orthorhombic C₆H₆ (Pbca, orthorhombic); r²SCAN+D3(BJ); cell parameter a: 6.605 angstrom; unit cell dimension b: 7.310 angstrom; c-axis lattice parameter: 9.207 angstrom; crystallographic density D_x: 1.167 g/cc; ⟨d_NN⟩: 1.083 angstrom; minimum distance from H to its nearest neighbors: 1.082 angstrom; vs measured: a = 6.914, b = 7.476, c = 9.563 Å (150 K, X-ray diffraction, on the paper's own axes)